r2SCAN, corrected for spin-orbit coupling run on B2 TlBr finished: theoretical band gap = 1.63 eV; vs observed: band gap = 2.68 eV (CsCl type)
HSEsol run on monoclinic double perovskite Sr2InNbO6 finished: lattice constant a = 5.672 Å, lattice constant b = 5.714 Å, lattice constant c = 9.840 Å, cell angle β = 125.27 degrees; vs observed: a = 5.733, b = 5.748 Å (X-ray powder diffraction, on the paper's own axes)